Calculated properties

| Compound | Symmetry | System | Functional | Remark | Result | experiment |
|---|---|---|---|---|---|---|
| zinc-blende ZnO | - | uniaxial strain ∥ [110]: -2.4% | GW (G0W0@PBE) | - | calculated Eg^dir 1.767 eV | unstrained ZnO (zinc blende, F-43m): band gap = 3.27 eV |
| rock-salt niobium carbide | Fm-3m | 2.5 GPa | DFT-PBEsol | without LO-TO splitting | top zone-centre optical mode 550 cm⁻¹ | NbC (Fm-3m) at ambient pressure: zone-centre TO phonon = 17 THz (zone-centre optical mode, TO and LO not distinguished) |
| ScAlN2 | P3m1 | - | DFT-PBEsol | - | average volume per atom 12.3 Å³ per atom | - |
| KO3Br | R3m | biaxial ε∥ = +3.6%, (0001) plane | DFT-PBEsol | without LO-TO splitting | top zone-centre optical mode 769 cm⁻¹ | - |
| hexagonal lanthanum oxysulfide | P-3m1 | biaxial ε∥ = +2.4%, (0001) plane | MACE-MPA-0 (machine-learned potential) | - | strain energy 10.41 meV/atom; direction-averaged in-plane stress σip (positive for tension) 3.327 GPa | - |
| delafossite CuScO2 | R-3m | - | PET-OMAD-S (machine-learned potential) | - | polycrystalline shear modulus in the Voigt-Reuss-Hill approximation 31.96 GPa; Young's modulus E in the Hill approximation 89.24 GPa; elastic stiffness coefficient c11 202.5 GPa; elastic stiffness coefficient c12 77.65 GPa; elastic stiffness coefficient c13 102.8 GPa; elastic stiffness coefficient c33 378.9 GPa | - |
| SrAg2Sn2 | I4/mmm | - | rev-vdW-DF2 | - | average volume per atom 26.6 Å³ per atom | volume = 25.58 Å³/atom (diffraction) |
| graphite (carbon) | P63/mmc | biaxial ε∥ = +1%, (0001) plane | GFN1-xTB (tight binding) | - | strain energy 7.785 meV/atom; direction-averaged in-plane stress σip (positive for tension) 14.27 GPa | - |
| indium oxyfluoride (InOF) | R-3m | - | DFT-PBEsol | - | E_f -2.01 eV per atom | - |
| fluorite-type SrCl2 | Fm-3m | - | PET-OMat-S (machine-learned potential) | - | average volume per atom 29.1 Å³ per atom | volume = 28.30 Å³/atom (diffraction) |
| zinc-blende BeSe | F-43m | -0.75% biaxial strain in the (001) plane | DFT-PBE | - | calculated Eg 2.53 eV | unstrained BeSe (F-43m): band gap = 4.2 eV |
| Ta3NbC4 | P4/mmm | - | DFT-r2SCAN | - | wavenumber of the lowest-lying optical phonon at the Brillouin zone centre (negative if imaginary) 118.0 cm⁻¹ | - |
| CuAl3 | P4/mmm | - | DFT (LDA) | - | density of states N(E) averaged over approximately EF ± 0.2 eV 0.283 states/eV per atom; average electron speed at the Fermi level 10.55 10⁵ m/s | - |
| Ge2STe | R-3m | - | DFT-r2SCAN | - | average volume per atom 22.9 Å³ per atom | - |
| WC-type molybdenum phosphide | - | +4.5% biaxial strain in (10-10), no Poisson relaxation | DFT-PBEsol | - | mean nearest-neighbour distance 2.499 Å; smallest first-neighbour distance of molybdenum 2.499 Å; d_max from Mo to its first coordination shell 2.526 Å | - |
| HgZnSeTe | R3m | - | DFT (LDA) | - | bulk modulus K 54 GPa | - |